First-principles data

When orthorhombic FeWCl5 (Ama2) is calculated with r2SCAN+U+rVV10, the maximum local magnetic moment is 3.49 Bohr magnetons, the Js is 0.00 T and the lowest energy among non-FM spin configurations, referenced to FM is -137 meV per magnetic atom.
When SrLaAl (I4/mmm) is calculated with r2SCAN (remark: the magnetic order is undecided), the maximum local magnetic moment is 0.14 Bohr magnetons, the Js is 0.07 T and the modulus of the electron spin polarization P(EF) is 2 %.
We ran r2SCAN+rVV10 on tetragonal Au2UTe6 (I4/mmm) (remark: the magnetic order is undecided) and found that its maximum local magnetic moment is 2.54 Bohr magnetons, its Js is 0.12 T and its modulus of the electron spin polarization P(EF) is 25 %.
When hexagonal MgCoS2 (P63/mmc) is calculated with r2SCAN+rVV10, the maximum local magnetic moment is 2.45 Bohr magnetons, the Js is 0.00 T and the lowest energy among non-FM spin configurations, referenced to FM is -39 meV per magnetic atom.
When orthorhombic La2Tc3O9 (Pmma) is calculated with HSE06, the maximum local magnetic moment is 1.55 Bohr magnetons, the Js is 0.00 T and the lowest energy among non-FM spin configurations, referenced to FM is -238 meV per magnetic atom.
We ran r2SCAN+rVV10 on Ge2Te (P3m1) (remark: the magnetic order is undecided) and found that its maximum local magnetic moment is 0.07 Bohr magnetons, its Js is 0.00 T and its modulus of the electron spin polarization P(EF) is 5 %.
When triclinic Rh3F4 (P1) is calculated with r2SCAN (remark: the magnetic order is undecided), the maximum local magnetic moment is 1.24 Bohr magnetons, the modulus of the electron spin polarization P(EF) is 5 % and the lowest energy among non-FM spin configurations, referenced to FM is 0.0 meV per magnetic atom.
When CrO(SO4) (P212121) is calculated with r2SCAN+U (remark: the magnetic order is undecided), the maximum local magnetic moment is 1.86 Bohr magnetons, the Js is 0.28 T and the lowest energy among non-FM spin configurations, referenced to FM is 2 meV per magnetic atom.
We ran r2SCAN on monoclinic CuIrO3 (P21) and found that its maximum local magnetic moment is 0.56 Bohr magnetons, its Js is 0.00 T, its modulus of the electron spin polarization P(EF) is 1 % and its lowest energy among non-FM spin configurations, referenced to FM is -63 meV per magnetic atom.
When monoclinic Co2In2ZrTeO10 (P21/c) is calculated with r2SCAN+U+rVV10 (remark: the magnetic order is undecided), the maximum local magnetic moment is 2.58 Bohr magnetons, the Js is 0.00 T and the lowest energy among non-FM spin configurations, referenced to FM is -3.2 meV per magnetic atom.
We ran r2SCAN+rVV10 on tetragonal Ru3V2O10 (P42/mnm) and found that its maximum local magnetic moment is 0.97 Bohr magnetons, its Js is 0.00 T, its modulus of the electron spin polarization P(EF) is 0.00 % and its lowest energy among non-FM spin configurations, referenced to FM is -7 meV per magnetic atom.
When CuCrTiO4 (P63) is calculated with r2SCAN+U (remark: the magnetic order is undecided), the maximum local magnetic moment is 2.42 Bohr magnetons, the Js is 0.00 T and the lowest energy among non-FM spin configurations, referenced to FM is -17 meV per magnetic atom.
We ran r2SCAN+rVV10 on monoclinic MnTi3Se6S2 (C2/m) and found that its maximum local magnetic moment is 3.09 Bohr magnetons, its Js is 0.00 T, its modulus of the electron spin polarization P(EF) is 0.00 % and its lowest energy among non-FM spin configurations, referenced to FM is -6 meV per magnetic atom.
When monoclinic MnCrTh2S6 (P21/c) is calculated with r2SCAN, the maximum local magnetic moment is 4.19 Bohr magnetons, the Js is 0.00 T and the lowest energy among non-FM spin configurations, referenced to FM is -35 meV per magnetic atom.
When LaMn6Te8 (Fm-3m) is calculated with r2SCAN (remark: the magnetic order is undecided), the maximum local magnetic moment is 4.50 Bohr magnetons, the Js is 0.55 T, the modulus of the electron spin polarization P(EF) is 100 % and the lowest energy among non-FM spin configurations, referenced to FM is -7 meV per magnetic atom.
When tetragonal Co4Rh5Be3 (P4/mmm) is calculated with r2SCAN, the maximum local magnetic moment is 2.22 Bohr magnetons, the Js is 0.00 T, the modulus of the electron spin polarization P(EF) is 0.00 % and the lowest energy among non-FM spin configurations, referenced to FM is -7 meV per magnetic atom.
We ran HSE06 on orthorhombic Ca2Cu5Co4AuGe4O24 (P222) and found that its maximum local magnetic moment is 0.74 Bohr magnetons and its Js is 0.06 T.
We ran r2SCAN on Ti4CrC3 (Pbcm) and found that its maximum local magnetic moment is 3.67 Bohr magnetons, its Js is 0.00 T, its modulus of the electron spin polarization P(EF) is 0.00 % and its lowest energy among non-FM spin configurations, referenced to FM is -279 meV per magnetic atom.
We ran r2SCAN on monoclinic Ba3YN3 (C2/m) (remark: the magnetic order is undecided) and found that its maximum local magnetic moment is 0.05 Bohr magnetons, its Js is 0.01 T and its modulus of the electron spin polarization P(EF) is 4 %.
When orthorhombic VBi (Cmcm) is calculated with r2SCAN+rVV10, the maximum local magnetic moment is 2.41 Bohr magnetons, the Js is 0.00 T, the modulus of the electron spin polarization P(EF) is 0.00 % and the lowest energy among non-FM spin configurations, referenced to FM is -191.1 meV per magnetic atom.
We ran r2SCAN+rVV10 on orthorhombic Co2Al2S5 (Pmc21) and found that its maximum local magnetic moment is 2.21 Bohr magnetons, its Js is 0.00 T and its lowest energy among non-FM spin configurations, referenced to FM is -159.1 meV per magnetic atom.
We ran r2SCAN+U on triclinic Fe2MoO6 (P-1) and found that its maximum local magnetic moment is 3.84 Bohr magnetons, its Js is 0.00 T and its lowest energy among non-FM spin configurations, referenced to FM is -89 meV per magnetic atom.
We ran r2SCAN on rhombohedral FeNi4GeTe2 (R3m) (remark: the magnetic order is undecided) and found that its maximum local magnetic moment is 2.58 Bohr magnetons, its Js is 0.00 T, its modulus of the electron spin polarization P(EF) is 0.00 % and its lowest energy among non-FM spin configurations, referenced to FM is -2.6 meV per magnetic atom.
When tetragonal CuNb2O6 (I41/amd) is calculated with r2SCAN, the maximum local magnetic moment is 0.63 Bohr magnetons, the Js is 0.00 T and the lowest energy among non-FM spin configurations, referenced to FM is -18.9 meV per magnetic atom.
When monoclinic SrTiNb2N5 (Pm) is calculated with r2SCAN (remark: the magnetic order is undecided), the maximum local magnetic moment is 0.25 Bohr magnetons, the Js is 0.05 T, the modulus of the electron spin polarization P(EF) is 17 % and the lowest energy among non-FM spin configurations, referenced to FM is 0.0 meV per magnetic atom.
When Ni2ScNbO6 (P4/nmm) is calculated with r2SCAN+U, the maximum local magnetic moment is 1.56 Bohr magnetons, the Js is 0.00 T and the lowest energy among non-FM spin configurations, referenced to FM is -91 meV per magnetic atom.
When olivine CoPO4 is calculated with r2SCAN+U, the maximum local magnetic moment is 2.98 Bohr magnetons, the Js is 0.00 T and the lowest energy among non-FM spin configurations, referenced to FM is -32 meV per magnetic atom. When it is measured, the ordered moment is 3.1 μB (for Co, neutron powder diffraction).
When rhombohedral Sr6BiFe(BO3)6 (R-3) is calculated with r2SCAN+U (remark: the magnetic order is undecided), the maximum local magnetic moment is 4.05 Bohr magnetons, the Js is 0.15 T and the lowest energy among non-FM spin configurations, referenced to FM is 0.0 meV per magnetic atom.
We ran r2SCAN+U on hexagonal Co3AuO6 (P63/mmc) and found that its maximum local magnetic moment is 1.03 Bohr magnetons, its Js is 0.00 T, its modulus of the electron spin polarization P(EF) is 0.00 % and its lowest energy among non-FM spin configurations, referenced to FM is -28 meV per magnetic atom.
We ran r2SCAN+rVV10 on KTiO2 (P41212) and found that its maximum local magnetic moment is 0.57 Bohr magnetons, its Js is 0.18 T and its lowest energy among non-FM spin configurations, referenced to FM is 8 meV per magnetic atom.
We ran r2SCAN on rhombohedral Ba3Ru2O9 (R-3c) and found that its maximum local magnetic moment is 0.94 Bohr magnetons, its Js is 0.23 T and its lowest energy among non-FM spin configurations, referenced to FM is 9 meV per magnetic atom.
When MnFe2GaN4 (I-4) is calculated with r2SCAN, the maximum local magnetic moment is 3.23 Bohr magnetons, the Js is 0.52 T, the modulus of the electron spin polarization P(EF) is 100 % and the lowest energy among non-FM spin configurations, referenced to FM is -415.9 meV per magnetic atom.